First-principles data

Q: What does r2SCAN meta-GGA give for BiKSe2 [R3m, No. 160]?
A: The hole effective mass (harmonic mean over directions) is 1.265 m₀.

Task: estimate the SevenNet-l3i5 (machine-learned potential) result for a neutral Rh vacancy (site 5 of 5) in Rh14CuAl [P4/mmm] (32-atom cell, from the pure elements).
Answer: defect formation enthalpy ΔHf 1.15 eV

Q: What does HSE06 hybrid DFT give for WPt5Cu4 [P4/mmm]?
A: The theoretical band-gap energy is 0.00 eV.

Q: What does DFT (PBEsol) give for the (11-20) surface of NiCo3Rh2 [P3m1, No. 156] (5.1 Å thick layer)?
A: The net magnetization is 1.23 μ_B/atom.

Task: estimate the WC result for LiCu2TaSe4 [P-42m].
Answer: CBM effective mass 0.96 m₀

Task: estimate the r2SCAN meta-GGA result for the (100) surface of Li2RuSnO6 [Pnn2] (4.9 Å film).
Answer: mean nearest-neighbour distance 1.884 Å, slab thickness between the outermost nuclei 4.856 Å and min. internuclear distance 1.676 Å

Q: What does r2SCAN+rVV10 give for a free-standing 2D crystal of InBiSb2Te6 [Pm, No. 6] (1-layer slab) (remark: doubtful)?
A: The ionisation energy is 5.20 eV.

Task: estimate the HSE06 hybrid DFT result for substitutional Si on the Sb site in InBaSb [Pnma, No. 62] (1 out of 8) (remark: doubtful: it includes the strain energy of another functional's geometry).
Answer: energy of substitution 1.51 eV

Q: What does TASK give for a free-standing 2D crystal of GaSF [R3m, No. 160] (2 ML) (remark: doubtful)?
A: The electron affinity χ is 2.41 eV.

Task: estimate the rVV10 result for a free-standing 2D crystal of magnesium telluride (MgTe) [R-3m, No. 166] (2 ML).
Answer: ionisation energy 5.78 eV

Q: What does DFT-LDA give for the (100) surface of ZrY2As3 [I4/mmm, No. 139] (8.0 Å thick layer)?
A: The electronic density of states near the Fermi level (within about 0.2 eV) is 0.399 states/eV per atom.

Q: What does HSE06 hybrid DFT give for tetragonal potassium tetrahydroborate?
A: The average volume per atom is 12.3 Å^3/atom.
When it is measured, the volume is 12.01 Å³/atom (diffraction).